Computed values

r2SCAN+rVV10 predicts that C$_{10}$H$_{12}$N$_{2}$O$_{2}$S in #2 has a mean atomic volume of 9.8 Å³/atom. r2SCAN predicts that ErBiGeO$_{5}$ in #61 has a mean atomic volume of 13.9 Å³/atom. In experiments on it, the volume is 13.86 Å³/atom (diffraction). r2SCAN predicts that La$_{4}$AlSn$_{3}$ in #25 has a mean atomic volume of 31.7 Å³/atom. r2SCAN predicts that NaBa$_{3}$NpO$_{6}$ in #167 has a mean atomic volume of 17.8 Å³/atom. r2SCAN+rVV10 gives SrZrAs$_{2}$ in #160 a mean atomic volume of 25.0 Å³/atom. r2SCAN gives YPdAl3 in Pnma a mean atomic volume of 18.8 Å³/atom. r2SCAN+rVV10 gives C$_{16}$H$_{12}$F$_{3}$NO$_{4}$S in #2 a mean atomic volume of 10.0 Å³/atom. r2SCAN+rVV10 predicts that KNaCuBr$_{3}$ in #11 has a mean atomic volume of 27.6 Å³/atom.